Calculated properties

Within HSE, VO2F [Imma] is found to have a cell volume per atom of 12.2 Å3/atom.

VTl3Se3S [R3m] was studied in vdW-DF2, where its E_form equals -0.71 eV/atom.

Within GGA-PBEsol, the calcium gallium oxide Ca4Ga6O13 [I-43m] is found to have a polycrystalline Poisson's ratio ν (Hill average) of 0.370, a polycrystalline longitudinal sound velocity of 5.947 km s⁻¹, a transverse sound velocity v_t of the polycrystalline aggregate of 2.701 km s⁻¹ and a Debye characteristic temperature from elastic data of 362.0 K.

Within HSE, ordered Ba2AsCl0.5Br0.5 [P2/m] is found to have a cell volume per atom of 38.1 Å3/atom.

2H-AlN (biaxial ε_∥ = -0.75%, (11-20) plane) was studied in r²SCAN, where its ε_zz (z normal to the (11-20) plane) equals 0.469 %.

Within HSE, intermetallic BaPtZnAl2 [I4mm] (remark: without LO-TO splitting) is found to have a maximum zone-center phonon frequency (no LO-TO splitting) of 271 cm-1.

the lead mercury zinc telluride PbHg2ZnTe4 [P3m1] was studied in r²SCAN, where its E_form equals -0.27 eV/atom.

Within rev-vdW-DF2+U+SOC, LuHBr2 [P63/mmc] is found to have an orientationally averaged effective hole mass (harmonic average) of 1.002 m₀.

the silver thorium bromide Ag2ThBr6 [P-31m] was studied in HSE06+D3(BJ), where its lowest optical phonon frequency at Γ (imaginary shown as negative) equals 17.69 cm-1.

Within r2SCAN+SOC, BaZnGa2Al [I-4m2] (+2% uniaxial strain along [001], other dimensions held) is found to have an electronic density of states near the Fermi level (within about 0.2 eV) of 0.316 states/eV per atom, a strain energy of 2.475 meV/atom and a uniaxial stress (tension positive) of 1.697 GPa.

MgNaBO3 [P-1] was studied in SevenNet-0 (machine-learned potential), where its cell volume per atom equals 11.1 Å3/atom. In experiments on MgNaBO3 (C2/c), the volume is 10.02 Å³/atom (295 K, diffraction).

Within HSE, the strontium zinc oxide Sr3ZnO [Pm-3m] is found to have a lowest optical phonon frequency at Γ (imaginary shown as negative) of 69.76 cm-1.